First-principles data

compound, symmetry, lab value, method, energy of formation [eV/atom]
Si2O(PO4)2, R-3m, -, r²SCAN, -2.51
tetragonal AlSbO4 (aluminum antimonate), I41md, -, r²SCAN, -2.31
rhombohedral BaCO3 (barium carbonate), R-3c, "BaCO3 (witherite, Pnma): formation enthalpy -1218.8 kJ/mol (298.15 K)", r²SCAN, -2.38
tetragonal Th2COF2, P-4m2, -, r2SCAN+rVV10, -3.12
tetragonal Ru2Rh5Sn, P4/mmm, -, r²SCAN, -0.12
ThRu2B2, Fddd, -, r²SCAN, -0.64
tetragonal ThCr2Si2, I4/mmm, -, GGA-PBE, -0.47
rock-salt lead telluride, Fm-3m, formation enthalpy -70.7 kJ/mol (298 K), r2SCAN+rVV10, -0.49
HgBe12S13, R3, -, HSE, -1.09
Ca3La8N9H2, P-1, -, r2SCAN+rVV10, -1.38
orthorhombic HoRuSi, Pnma, -, r²SCAN, -0.90
KLiBi2O6, P-31m, -, HSE06+D3, -1.18
tetragonal LiZn2GaO4, I-4, -, r2SCAN+rVV10, -1.94
monoclinic Rb2In2S5, C2/c, -, r2SCAN+rVV10, -0.95
CsCl-type HfRu, -, formation enthalpy -184 kJ/mol (by calorimetry), r²SCAN, -0.88
NaCaScBr6, Fdd2, -, r2SCAN+rVV10, -2.02
Tm2Ni4InAl, Pmm2, -, GGA-PBEsol, -0.53
trigonal MnI2 (manganese(II) iodide), P-3m1, formation enthalpy -243 kJ/mol (298 K), r2SCAN+rVV10, -0.81
monoclinic InBr2F, C2/m, -, r2SCAN+rVV10, -1.56
CeRuC2, Amm2, -, r2SCANh, -0.29
orthorhombic PbCN2 (lead cyanamide), Pnma, -, r²SCAN, 0.06
CrGa4, Im-3m, -, r²SCAN, -0.10
tetragonal RbBiF4, I41/amd, -, r²SCAN, -2.72
PrPtGeSi2, Imm2, -, r²SCAN, -0.78